First-principles data

Crystal & Space group & System & experimental value & Theory & Remark & Result \\
\hline
LaPdSi & #194 & As-for-Si substitution (AsSi), 1 in 8 & - & DFT-PBEsol & - & D(E) averaged from about 0.4 eV below to about 0.4 eV above EF 0.748 states/eV per atom \\
AsCoMg & #62 & (010) surface, 9.8 Å film & - & DFT-HSE06 & - & vacuum work function 4.41 eV \\
Mo2NbTe8W & #6 & Se-for-Te substitution (SeTe) (site 7 of 8), 1 in 32 & - & r2SCAN+D3(BJ) & - & D(E) averaged from about 0.4 eV below to about 0.4 eV above EF 0.331 states/eV per atom \\
Ir8W & #139 & (001) surface, 3.8 Å film & - & r2SCAN+SOC & - & calculated E_gap 0.00 eV \\
GaSe4Ta4Te4 & #216 & Ge-for-Ga substitution (GeGa), 1 in 4 & - & DFT-HSE06 & - & D(E) averaged from about 0.4 eV below to about 0.4 eV above EF 0.508 states/eV per atom \\
Pt7Si2Zn & #139 & - & - & DFT-r2SCAN & - & lattice constant a 3.959 Å; cell parameter along the c axis 19.41 Å; crystallographic density Dx 16.23 g/cc; ⟨dNN⟩ 2.506 Å; shortest interatomic distance 2.420 Å \\
PtS2 (platinum disulfide) & - & nanosheet & - & PBEsol+U+SOC & - & E_vac − E_VBM 6.28 eV \\
Mo12Ir2PtAl & Pmm2 & neutral Ir vacancy (site 1 of 2), 32-atom cell & - & DFT-HSE06 & - & D(E) averaged from about 0.4 eV below to about 0.4 eV above EF 0.667 states/eV per atom \\
GePt4Si3Ti4 & #121 & Sb-for-Si substitution (SbSi) (site 2 of 2), 1 in 6 & - & WC & doubtful: it includes the strain energy of another functional's geometry & energy of substitution 1.46 eV \\
CaTeMoO6 & P-421m & - & - & DFT (LDA) & doubtful: it includes the strain energy of another functional's geometry & E_f -2.33 eV/atom \\
RbIO3 (rubidium iodate) & #31 & (110) surface, 10.9 Å film & bulk RbIO3 (R3m): optical gap = 4.0 eV (at an unstated temperature) & DFT-HSE06 & - & calculated Eg (direct) 4.654 eV \\
Fe4Ni3Pd2Pt & #99 & Co-for-Fe substitution (CoFe) (site 4 of 4), 12.5% Co & - & DFT-PBEsol & - & lattice constant a 2.599 Å; cell parameter along the c axis 18.00 Å; average distance from the impurity site to the 12 nearest atoms 2.507 Å; change in average atomic volume -0.389 % \\
CuInO8W2 & #3 & - & - & DFT-HSE06 & - & calculated max. energy gap near EF 1.961 eV; calculated E_gap (HOMO-LUMO) 1.961 eV \\
Ge2O8TaY & #119 & neutral missing Ge atom (VGe) (site 2 of 2), 36-atom cell & - & DFT-PBEsol & - & calculated max. energy gap near EF 2.841 eV; calculated E_gap (HOMO-LUMO) 0.179 eV \\
Ba3NbO9Ti2 & #164 & neutral missing O atom (VO) (next to 1 Nb and 1 Ti), 30-atom cell, from the pure elements & - & DFT-PBEsol & - & E_f 6.09 eV \\
RhTa & #10 & - & - & optB86b-vdW & - & D(E) averaged from about 0.2 eV below to about 0.2 eV above EF 0.943 states/eV per atom \\